Ca3SnF2 (Cmcm), (110) surface by r²SCAN => E$_{vac}$ − E$_{VBM}$ 2.8 eV
AgCuInGaTe4 (I-4) by HSEsol => theoretical VBM–CBM gap 1.1 eV
SnEuI$_4$ (P2/m) by r²SCAN => V/N 45 Å3/atom
Ta$_5$Sr$_2$O$_9$ (P4/mmm) by r²SCAN => total magnetic moment per atom 0.0 μB/atom
Ag$_2$CaRbTe$_4$ (I4mm) by r²SCAN => ΔH$_f$ -0.8 eV atom⁻¹
Ti5Ge3 (P63/mcm) by r²SCAN => ΔH$_f$ -0.8 eV atom⁻¹; vs experimental value: formation enthalpy -558.4 kJ/mol (powder, 298 K, Knudsen effusion mass spectrometry)
zircon-type LuVO4 (I41/amd) by r²SCAN => crystallographic density D$_x$ 6.29 g/cm³, E$_{compound}$ − E$_{competing}$ phases -196 meV/atom, cohesive energy per atom 6.64 eV atom⁻¹; vs experimental value: density 6.23 g/cm³ (zircon type)
LiCa3Sb (Cmcm) by r²SCAN => elastic shear modulus 18 GPa, elastic modulus 44 GPa
BeSnAsP (Cc) by r2SCAN+rVV10 => total magnetic moment per atom 0.0 μB/atom
In$_3$O$_4$(100) surface (Fd$\bar{3}$m) by r²SCAN => surface formation energy 0.5 J/m2
calcium metastannate (CaSnO$_3$) (Pnma) by r2SCAN with the gap of HSE06, with independent particles => optical constant k of the film at 193 nm 0.36, film refractive index at 193 nm 2.18
ordered LiTa$_{0.75}$Nb$_{0.25}$O$_3$ (R3) by HSE06 => theoretical E$_g$ (with SOC) 5.19 eV, crystallographic density D$_x$ 6.76 g/cm³, E$_{compound}$ − E$_{competing}$ phases 2 meV/atom; vs experimental value: LiTa0.75Nb0.25O3 (alloy, R3c): band gap 4.18 eV (diffuse reflectance)